cubic BAs, +3% biaxial strain parallel to (001)
functional: GFN1-xTB (tight binding)
volume per atom: 13.6 Å^3/atom
observed: unstrained BAs (F-43m): volume = 13.63 Å³/atom (diffraction)

C15 LaRh$_2$
functional: r2SCAN+SOC
volume per atom: 18.7 Å^3/atom
observed: volume = 18.63 Å³/atom (diffraction)

CdTe
functional: PBEsol+D3(BJ)
volume per atom: 33.0 Å^3/atom
observed: volume = 34.01 Å³/atom (diffraction)

MgCd3O4 [Pm-3m]
functional: PET-OMAD-S (machine-learned potential)
volume per atom: 12.3 Å^3/atom

orthorhombic TaVN$_2$ [Pmm2]
functional: PET-OMat-S (machine-learned potential)
volume per atom: 9.8 Å^3/atom

trigonal CsAu$_3$Te$_2$ [P$\bar{3}$m1]
functional: r2SCAN meta-GGA
volume per atom: 35.8 Å^3/atom

fluorite CdF2 [Fm-3m]
functional: MS2
volume per atom: 13.2 Å^3/atom
observed: volume = 13.03 Å³/atom (diffraction)

ZrTaAl2 [P4/mmm]
functional: DFT (PBE)
volume per atom: 18.0 Å^3/atom

rock-salt LaTe [Fm-3m]
functional: PBE+D3(BJ)
volume per atom: 33.1 Å^3/atom
observed: volume = 33.11 Å³/atom (diffraction)

rhombohedral GaBP$_2$ [R3m], +3% biaxial strain parallel to (0001)
functional: PBE+D3(BJ)
volume per atom: 16.4 Å^3/atom

TaNb3 [Fm-3m]
functional: DFT (PBEsol)
volume per atom: 17.5 Å^3/atom

rhombohedral Zn$_2$STe [R3m], uniaxially strained by -1% along [0001]
functional: DFT-LDA
volume per atom: 23.1 Å^3/atom

ZnO [F-43m]
functional: SCAN
volume per atom: 11.8 Å^3/atom
observed: ZnO (P63mc): volume = 11.90 Å³/atom (293 K, diffraction)

α-Li$_2$O, -1.2% biaxial strain parallel to (111)
functional: r2SCAN meta-GGA
volume per atom: 7.8 Å^3/atom
observed: unstrained Li2O (Fm-3m): volume = 8.19 Å³/atom (diffraction)

cubic Mg$_2$Si, uniaxially strained by -2.4% along [111]
functional: r2SCAN meta-GGA
volume per atom: 20.8 Å^3/atom
observed: unstrained Mg2Si (Fm-3m): volume = 21.34 Å³/atom (diffraction)

tetragonal Al$_2$PSb [P$\bar{4}$m2], P = 1 GPa
functional: PET-OMAD-S+D3(BJ) (machine-learned potential)
volume per atom: 23.4 Å^3/atom

beta-cristobalite-type GeO2 [I-42d]
functional: PET-OMAD-S (machine-learned potential)
volume per atom: 16.1 Å^3/atom
observed: GeO2 (P42/mnm): volume = 9.21 Å³/atom (diffraction)

rutile RuO$_2$
functional: r2SCAN meta-GGA
volume per atom: 10.4 Å^3/atom
observed: volume = 10.45 Å³/atom (diffraction)

tetragonal ZrCu [P4/nmm]
functional: r2SCAN meta-GGA
volume per atom: 17.3 Å^3/atom

Ba [Im-3m]
functional: DFT-LDA
volume per atom: 53.8 Å^3/atom
observed: volume = 63.44 Å³/atom (300 K, diffraction)

cubic CdO [Fm$\bar{3}$m]
functional: PET-MAD-S 1.6 (machine-learned potential)
volume per atom: 13.0 Å^3/atom
observed: volume = 12.94 Å³/atom (diffraction)

antiperovskite Sr$_3$NSb [Pm$\bar{3}$m], P = 3 GPa
functional: DFT (PBEsol)
volume per atom: 25.6 Å^3/atom

B2 CoAl [Pm$\bar{3}$m], uniaxially strained by +2.25% along [110]
functional: r2SCAN meta-GGA
volume per atom: 11.4 Å^3/atom

trigonal CdBeSSe [P3m1]
functional: DFT-LDA
volume per atom: 20.0 Å^3/atom